Computed values

At the GGA-PBEsol level, BaCo$_{4}$La$_{2}$O$_{10}$Sr (I4/mmm) (remark: doubtful) shows a V/N of 12.2 Å3/atom.

According to GGA-PBEsol, Co$_{5}$Ge$_{4}$HfPd (Amm2) has a V/N of 13.0 Å3/atom.

According to GGA-PBEsol, Fe8Pt (I4/mmm) has a V/N of 11.7 Å3/atom.

According to PET-MAD-S 1.6 (machine-learned potential), Mg2ZnTe3 (Cc) has a V/N of 31.9 Å3/atom.

According to PET-MAD-S 1.6 (machine-learned potential), C$_{4}$N$_{8}$SiSn (P-43m) has a V/N of 24.1 Å3/atom.

At the PET-OMat-S (machine-learned potential) level, FeZr$_{3}$ (P4/mmm) shows a V/N of 19.5 Å3/atom. Experimentally, FeZr3 (Cmcm) has a volume of 20.09 Å³/atom (diffraction).

According to HSE, Al$_{5}$Cu$_{3}$Ru$_{2}$ (C2/m) has a V/N of 14.0 Å3/atom.

At the PET-OMat-S (machine-learned potential) level, B2 RhY shows a V/N of 20.2 Å3/atom. In the lab, RhY (Pm-3m) shows a volume of 19.77 Å³/atom (diffraction).

At the PET-OMat-S (machine-learned potential) level, Mg$_{2}$PdSc (F-43m) shows a V/N of 19.0 Å3/atom.

At the SOGGA level, BaBi$_{2}$Li$_{2}$SrTe$_{6}$ (Pm) shows a V/N of 32.1 Å3/atom.

At the r²SCAN level, Rh6Zn5B (Immm) shows a V/N of 12.7 Å3/atom.

According to SevenNet-l3i5 (machine-learned potential), MgAg5 (Amm2) has a V/N of 18.1 Å3/atom.

At the r²SCAN level, Bi$_{4}$Pt$_{2}$Rh (C2/m) shows a V/N of 24.2 Å3/atom.

According to r²SCAN, As$_{4}$BeCdPbSn (I-4) has a V/N of 25.8 Å3/atom.

According to LDA, Sc$_{2}$SiZn$_{3}$ (Fmmm) has a V/N of 15.8 Å3/atom.

According to mBEEF, As$_{3}$Ba$_{2}$P$_{3}$ (Cm) has a V/N of 27.3 Å3/atom.